Computed values

| formula | space group | case | measured | method | remark | result |
|---|---|---|---|---|---|---|
| Ba3Ga5 | #194 | - | - | DFT (r2SCAN) | - | DOS near EF (about ±0.4 eV) 0.407 states/eV per atom |
| Ta2PtPd4 (100) | #12 | 13.3 Å thick film | - | r2SCAN+rVV10+SOC | - | DOS near EF (about ±0.2 eV) 0.568 states/eV per atom |
| YAuSi (11-20) | #186 | 8.5 Å thick film | - | r2SCAN+D3(BJ)-ATM+SOC | doubtful | vacuum work function 3.95 eV |
| MnCo3 | #166 | - | Co0.75Mn0.25 (alloy, Fm-3m): ordered moment 0.6 μB (for Co, average moment) | r2SCAN+SOC | doubtful: the result may owe much to the strain of another method's geometry | largest single-site spin moment (m_max) 3.196 μB |